Computed values

| compound | space group | functional | remark | result | observed |
|---|---|---|---|---|---|
| bilayer with ZrS$_3$ on top of TeO$_2$ | - | r2SCAN+rVV10 | - | interface binding energy 15.4 meV/Å^2; interlayer distance 3.09 Å; interface dipole energy -0.0130 eV | - |
| Cu$_2$ZnSnS$_4$ | I$\bar{4}$, tetragonal | r2SCAN meta-GGA | - | formation energy from the elements -0.57 eV atom⁻¹ | formation enthalpy = -467.6 kJ/mol |
| Nb$_5$N$_6$(0001) on top of PbTe(111), lattice match 2 | - | r2SCAN+rVV10 | - | shortest interatomic distance across the interface 2.50 Å; interface dipole potential 0.178 eV | - |
| a-Al$_{0.7}$Ba$_{0.3}$O$_{0.82}$N$_{0.35}$/GaN insulator-semiconductor interface | - | r2SCAN with hybrid band edges | a learned potential made the glass | valence band offset (VBO, hole barrier) -0.349 eV | - |